cubic BaZrO₃ [Pm-3m], uniaxially strained by -2% along [111]; RPBE; cell volume per atom: 15.4 A^3/atom; vs experiment: unstrained BaZrO3 (Pm-3m): volume = 14.73 Å³/atom (diffraction)
Fe₂PtNi₉ [P4/mmm], (100) plane strained biaxially by +4.5%; MACE-MPA-0 (machine-learned potential); cell volume per atom: 11.9 A^3/atom
Sc₂GaN₃ [Pm]; PBEsol; cell volume per atom: 13.3 A^3/atom
K₄CdAs₂ [R-3m]; PET-MAD-S 1.6 (machine-learned potential); cell volume per atom: 38.4 A^3/atom; vs experiment: volume = 38.42 Å³/atom (diffraction)
InGaPAs [Pm], (100) plane strained biaxially by -1.2%; LDA; cell volume per atom: 23.0 A^3/atom
NaLaTe₂ [R-3m]; MACE-MPA-0+D3(BJ) (machine-learned potential); cell volume per atom: 33.0 A^3/atom
MgSnSiO₅ [Amm2]; r2SCAN; cell volume per atom: 11.1 A^3/atom
Ga₃AlP₃Sb [Pmm2]; GFN1-xTB (tight binding); cell volume per atom: 23.4 A^3/atom
trigonal Te [P3₂21]; r2SCAN; cell volume per atom: 36.1 A^3/atom; vs experiment: volume = 33.99 Å³/atom (diffraction)
TiSnSe₄ [P-3m1], (0001) plane strained biaxially by +1%; PBE+D3(BJ); cell volume per atom: 23.4 A^3/atom
Ge2OF2 [C2/m], -1% biaxial strain in the (001) plane; rev-vdW-DF2; cell volume per atom: 16.0 A^3/atom
Li₂TaSbO₆ [R3], at 12 gigapascals; MACE-MPA-0 (machine-learned potential); cell volume per atom: 10.0 A^3/atom
Hf2Zr3VN6 [C2], -3% uniaxial strain along [010]; MACE-MPA-0 (machine-learned potential); cell volume per atom: 11.4 A^3/atom
GeSi₂O₆ [C222], (100) plane strained biaxially by -1%; PET-OMat-S (machine-learned potential); cell volume per atom: 14.7 A^3/atom
ordered In₀.₂₅Ga₀.₇₅Se [P3m1], uniaxially strained by +0.75% along [11-20]; PBE+D3(BJ); cell volume per atom: 25.7 A^3/atom
Ru8Fe4B [Fd-3m]; PBE; cell volume per atom: 12.8 A^3/atom